MS2 run on diaspore (aluminium oxyhydroxide) finished: bulk modulus B0 = 156 GPa [expt.: bulk modulus 145.3 GPa (ultrasonics by Haussühl)]
PBEsol run on Mo3O8Zn2 (P6_3mc) finished: a-axis length = 5.746 Å, lattice parameter c = 9.919 Å [expt.: a = 5.773, c = 9.912 Å (18 K, diffraction)]